Simulation summary

With LDA, we obtain for ordered Ga0.5Al0.5As0.5Sb0.5 (space group Pmc21, orthorhombic) (remark: without LO-TO splitting) a maximum zone-center phonon frequency (no LO-TO splitting) of 354 cm^-1.
With PBEsol, we obtain for CdHg5S2Te4 (space group P3m1, trigonal) (remark: without LO-TO splitting) a maximum zone-center phonon frequency (no LO-TO splitting) of 256 cm^-1.
Calculations on copper indium diselenide (space group P3m1, trigonal) with PBEsol (remark: without LO-TO splitting) yield a maximum zone-center phonon frequency (no LO-TO splitting) of 225 cm^-1. In the lab, CuInSe2 (I-42d) shows a highest zone-centre phonon of 212 cm⁻¹ (unpolarised far-infrared reflectivity).
With PBEsol, we obtain for ordered Cd0.125Zn0.875S0.875Se0.125 (space group P3m1, trigonal) (remark: without LO-TO splitting) a maximum zone-center phonon frequency (no LO-TO splitting) of 335 cm^-1.
Calculations on orthorhombic platinum silicide with SevenNet-l3i5 (machine-learned potential) (remark: without LO-TO splitting) yield a maximum zone-center phonon frequency (no LO-TO splitting) of 362 cm^-1.
Calculations on ordered Sn0.25Si0.75 (space group P-3m1, trigonal) (uniaxial [0001] strain of +4.5%) with r2SCAN (remark: without LO-TO splitting) yield a maximum zone-center phonon frequency (no LO-TO splitting) of 445 cm^-1.
Calculations on ordered CsK0.5Rb0.5PtC2 (space group Cm, monoclinic) with PBEsol (remark: without LO-TO splitting) yield a maximum zone-center phonon frequency (no LO-TO splitting) of 1809 cm^-1.
Calculations on Nb5In (space group P4/mmm, tetragonal) with PET-MAD-S 1.6 (machine-learned potential) (remark: without LO-TO splitting) yield a maximum zone-center phonon frequency (no LO-TO splitting) of 203 cm^-1.
Calculations on ZrGeO4 (space group I41/amd) (-1% biaxial strain in the (001) plane) with r2SCAN (remark: without LO-TO splitting) yield a maximum zone-center phonon frequency (no LO-TO splitting) of 925 cm^-1. Measurements on unstrained ZrGeO4 (I41/a) find a highest zone-centre phonon of 802 cm⁻¹ (powder, Raman spectroscopy).
With PBEsol, we obtain for Mn3Si2Al (space group Cmmm, orthorhombic) (keeping the Mn3Ga2Al lattice) (remark: without LO-TO splitting) a maximum zone-center phonon frequency (no LO-TO splitting) of 339 cm^-1.
With r2SCAN, we obtain for FrRuF6 (space group R-3m, rhombohedral) (remark: without LO-TO splitting) a maximum zone-center phonon frequency (no LO-TO splitting) of 648 cm^-1.
With r2SCAN, we obtain for wurtzite indium arsenide ((0001) in-plane biaxial strain of -3%) (remark: without LO-TO splitting) a maximum zone-center phonon frequency (no LO-TO splitting) of 225 cm^-1. In the lab, InAs (P63mc) shows a highest zone-centre phonon of 217.2 cm⁻¹ (nanostructure, 78 K, Raman scattering).
With SevenNet-0+D3(BJ) (machine-learned potential), we obtain for ordered Hf0.5Zr0.5GeO4 (space group Cm, monoclinic) (keeping the HfTiGe2O8 lattice) (remark: without LO-TO splitting) a maximum zone-center phonon frequency (no LO-TO splitting) of 824 cm^-1.
Calculations on HfTiZn (space group P4/nmm, tetragonal) with PET-OMAD-S (machine-learned potential) (remark: without LO-TO splitting) yield a maximum zone-center phonon frequency (no LO-TO splitting) of 261 cm^-1.
Calculations on CaCuBiTe3 (space group P21/m, monoclinic) with PBEsol (remark: without LO-TO splitting) yield a maximum zone-center phonon frequency (no LO-TO splitting) of 173 cm^-1.
Calculations on Fe2CoIr6 (space group P-31m, trigonal) with r2SCAN (remark: doubtful; without LO-TO splitting) yield a maximum zone-center phonon frequency (no LO-TO splitting) of 288 cm^-1.
With PBEsol, we obtain for ordered Sr0.5Ca0.5Sb2 (space group P-1, triclinic) (remark: without LO-TO splitting) a maximum zone-center phonon frequency (no LO-TO splitting) of 175 cm^-1.
Calculations on ScNbSe4 (space group C2/m, monoclinic) with MACE-MPA-0 (machine-learned potential) (remark: without LO-TO splitting) yield a maximum zone-center phonon frequency (no LO-TO splitting) of 281 cm^-1.
With PET-OMat-S (machine-learned potential), we obtain for ordered Ge0.875Si0.125 (space group R3m, rhombohedral) (remark: without LO-TO splitting) a maximum zone-center phonon frequency (no LO-TO splitting) of 377 cm^-1.
With MACE-MPA-0 (machine-learned potential), we obtain for Sr2Pd3In (space group R-3m) (remark: without LO-TO splitting) a maximum zone-center phonon frequency (no LO-TO splitting) of 186 cm^-1.
Calculations on SnHfO3 (space group R3m, rhombohedral) with PET-MAD-S 1.6+D3(BJ) (machine-learned potential) (remark: without LO-TO splitting) yield a maximum zone-center phonon frequency (no LO-TO splitting) of 596 cm^-1.
Calculations on YLaAl4 (space group F-43m) (on the lattice of YScAl4) with HSE06 (remark: without LO-TO splitting) yield a maximum zone-center phonon frequency (no LO-TO splitting) of 427 cm^-1.
Calculations on tin ditelluride (space group R-3m, rhombohedral) (keeping the ZrTe2 lattice) with r2SCAN+D3(BJ) (remark: without LO-TO splitting) yield a maximum zone-center phonon frequency (no LO-TO splitting) of 185 cm^-1.
Calculations on CAsO3 (space group R-3m, rhombohedral) with rVV10 (remark: without LO-TO splitting) yield a maximum zone-center phonon frequency (no LO-TO splitting) of 1437 cm^-1.
Calculations on GaAl3Sb3As (space group Pmm2) (+1.5% biaxial strain in the (100) plane, other dimensions held) with PBE0-1/3 (remark: without LO-TO splitting) yield a maximum zone-center phonon frequency (no LO-TO splitting) of 347 cm^-1.
With HSE06, we obtain for SrAu2AlSn (space group Imm2, orthorhombic) (remark: without LO-TO splitting) a maximum zone-center phonon frequency (no LO-TO splitting) of 321 cm^-1.
Calculations on GaSiP (space group R3m) with PBEsol (remark: without LO-TO splitting) yield a maximum zone-center phonon frequency (no LO-TO splitting) of 501 cm^-1.
Calculations on Nb4N5 (space group I4/m, tetragonal) (uniaxial [100] strain of +0.75%) with MACE-MPA-0 (machine-learned potential) (remark: without LO-TO splitting) yield a maximum zone-center phonon frequency (no LO-TO splitting) of 508 cm^-1.
Calculations on LiCu3 (space group Pm-3m) (+1.2% shear strain between [110] and [001]) with SevenNet-0 (machine-learned potential) (remark: without LO-TO splitting) yield a maximum zone-center phonon frequency (no LO-TO splitting) of 443 cm^-1.
With PBEsol, we obtain for Mn3Co4Ge (space group I4/mmm, tetragonal) ((100) in-plane biaxial strain of +1.6%) (remark: without LO-TO splitting) a maximum zone-center phonon frequency (no LO-TO splitting) of 300 cm^-1.
With rev-vdW-DF2, we obtain for 2H-tantalum disulfide (+3% [1-100] uniaxial strain, lateral dimensions fixed) (remark: without LO-TO splitting) a maximum zone-center phonon frequency (no LO-TO splitting) of 391 cm^-1. In the lab, unstrained TaS2 (2H, P63/mmc) shows a highest zone-centre phonon of 404 cm⁻¹ (single crystal, 300 K, Raman spectroscopy).
Calculations on CsCuO2 (space group Cmcm, orthorhombic) with r2SCAN (remark: without LO-TO splitting) yield a maximum zone-center phonon frequency (no LO-TO splitting) of 680 cm^-1.